Computed values

At the DFT-LDA level, ordered Na₀.₅Li₀.₅TaO₃ (Cmmm, no. 65) shows a computed band gap of 2.27 eV. At the DFT-LDA level, the (100) facet of palladium disulfide (PdS₂) (Pbca, no. 61) (8.3 Å thick) shows a computed band gap of 0.00 eV. Experiment gives bulk PdS2 (Pbca) a band gap of 0.7 eV. According to DFT (PBEsol), Ca2Sb (I4/mmm) has a computed band gap of 0.00 eV. According to rev-vdW-DF2, BiGeSbTe₄ (R3m, no. 160) has a computed band gap of 0.33 eV. When BiGeSbTe4 (trigonal, R-3m) is measured, the band gap is 0.2 eV.